We ran HSE06 on In5AlAs4Sb2 [P1] and found that its calculated widest band gap in the vicinity of the Fermi level is 0.382 eV and its calculated gap between the highest occupied and lowest unoccupied levels is 0.382 eV.
When ordered Hg0.5Zn0.5S0.75Te0.25 [Pm] is calculated with HSE06, the calculated widest band gap in the vicinity of the Fermi level is 0.358 eV and the calculated gap between the highest occupied and lowest unoccupied levels is 0.358 eV.
We ran PBEsol on a Ti-on-Lu substitution (TiLu) in lutetium aluminum garnet (Lu3Al5O12) (1 of 12 replaced) (remark: doubtful) and found that its calculated widest band gap in the vicinity of the Fermi level is 3.015 eV. Experimentally, undoped Lu3Al5O12 (Ia-3d) has an optical gap of 7.28 eV (8 K, host exciton peak).
We ran r2SCAN on YSc4AlN6 [Pmmm] and found that its calculated widest band gap in the vicinity of the Fermi level is 0.566 eV and its calculated gap between the highest occupied and lowest unoccupied levels is 0.566 eV.